According to AM05, WO3 [Pm-3m] has a mean atomic volume of 13.8 Å³ per atom. Measurements on WO3 (P21/c) find a volume of 13.24 Å³/atom (diffraction).
According to PBEsol, In2Al5P3As4 [R3m] (at 1 GPa) has a mean atomic volume of 22.9 Å³ per atom.
At the PBEsol level, In2GaAl2As5 [I-4m2] shows a mean atomic volume of 24.9 Å³ per atom.
According to MACE-MPA-0 (machine-learned potential), Zr3Al2 [P4/mbm] (at 10 GPa) has a mean atomic volume of 18.8 Å³ per atom.
According to PBEsol, TiTaNbN3 [P3m1] has a mean atomic volume of 10.1 Å³ per atom.
According to TM, Sc6GaSi [P-6m2] has a mean atomic volume of 20.1 Å³ per atom.
At the PBEsol level, Ti2Co3Mg2 [R3m] shows a mean atomic volume of 14.3 Å³ per atom.
According to r2SCAN, Mg2PbZnSe4 [Pm] has a mean atomic volume of 27.2 Å³ per atom.
According to PBEsol, MgZn4SSe4 [R3m] has a mean atomic volume of 22.4 Å³ per atom.
At the PBEsol level, Sr2UMgO6 [Fm-3m] shows a mean atomic volume of 13.8 Å³ per atom.
According to HSE06, Pb2ScBiO6 [R-3] (+0.75% uniaxial strain along [0001]) has a mean atomic volume of 14.2 Å³ per atom.
At the SevenNet-l3i5 (machine-learned potential) level, ordered Ba0.5Sr1.5Ca2Bi2S [Amm2] shows a mean atomic volume of 34.4 Å³ per atom.